{"formula": "LaMg2In3", "sg": "P6_3/mmc, no. 194", "xc": "r2SCAN", "real part of the dielectric function at 633 nm": -17, "absorptive part ε2 of the complex permittivity for 633 nm light": 26}
{"formula": "rock-salt yttrium monosulfide", "xc": "r2SCAN", "remark": "metallic, and in good metals electrons carry most of the heat", "electronic thermal conductivity from the Wiedemann–Franz law at 300 K [W/mK]": 30, "bulk modulus divided by modulus of rigidity": 2.08, "longitudinal elastic wave velocity (vl) [km s⁻¹]": 5.88, "transverse acoustic velocity [km s⁻¹]": 3.18, "mean sound velocity vm [km s⁻¹]": 3.55, "Debye temperature TD [K]": 383, "amorphous limit of the lattice thermal conductivity [W/mK]": 0.89, "observed": "longitudinal speed of sound 5.79 km/s (from the elastic constants, on a single crystal), transverse speed of sound 3181 m/s (NaCl type, polycrystal), mean speed of sound 3.546 km/s (single crystal, isotropic average of ultrasonic single-crystal elastic constants), Debye temperature 358 K (single crystal, calorimetric, low-temperature specific heat)"}
{"formula": "SrBi6O4(PO4)4", "sg": "P-1, no. 2", "xc": "r2SCAN", "bulk modulus B0 [GPa]": 68}
{"formula": "Ti4MnCo5", "sg": "P4/mmm, no. 123", "xc": "r2SCAN", "Mn-site Vzz [×10²¹ V/m²]": 0.87, "asymmetry parameter η of the Mn EFG tensor": 0.00, "magnitude of the Mn quadrupole coupling constant [MHz]": 6.94, "highest nuclear quadrupole resonance frequency of manganese [MHz]": 2.08}
{"formula": "(benzene)tricarbonylchromium", "sg": "P2_1/m, no. 11", "xc": "r²SCAN+rVV10", "average volume per atom [Å^3/atom]": 10.6, "observed": "volume 11.10 Å³/atom (100 K, diffraction)"}
{"formula": "Ag5As", "sg": "Cmmm, no. 65", "xc": "r2SCAN", "closest Ag–Ag contact distance [Å]": 2.89, "Ag–As nearest-neighbor distance [Å]": 2.89}
{"formula": "Na2BiPuS4", "sg": "P2/m, no. 10", "xc": "r2SCAN", "Pu-site μ_spin magnitude (incl. SOC) [Bohr magnetons]": 4.54}
{"formula": "Fe3RhSb8", "sg": "P2/m, no. 10", "xc": "r2SCAN", "μ0M [T]": 0.054, "P(EF) [%]": 14}
{"formula": "Ni6SnSi", "sg": "P4/mmm, no. 123", "xc": "r2SCAN", "bulk modulus B0 [GPa]": 208}
{"formula": "ZnNiCoO(PO4)2", "sg": "Pnma, no. 62", "xc": "r²SCAN+U", "average net Bader charge per Zn atom [e]": 1.47, "average net Bader charge per Ni atom [e]": 1.45, "average net Bader charge per Co atom [e]": 1.80, "average net Bader charge per P atom [e]": 3.88, "average net Bader charge per O atom [e]": -1.39}
{"formula": "ZrPd8Ga2", "sg": "C2/m", "xc": "r2SCAN", "Zr-site Vzz [×10²¹ V/m²]": 1.39, "asymmetry parameter η of the Zr EFG tensor": 0.77, "magnitude of the Zr quadrupole coupling constant [MHz]": 5.92, "highest nuclear quadrupole resonance frequency of zirconium [MHz]": 1.63, "Ga-site Vzz [×10²¹ V/m²]": 4.41, "asymmetry parameter η of the Ga EFG tensor": 0.71}
{"formula": "Ni2RuRh2", "sg": "P-3m1, no. 164", "xc": "r2SCAN", "colour parameter L*": 91, "a* (CIELAB colour)": 1, "CIELAB b*": 2, "C* value in CIELAB color space": 2}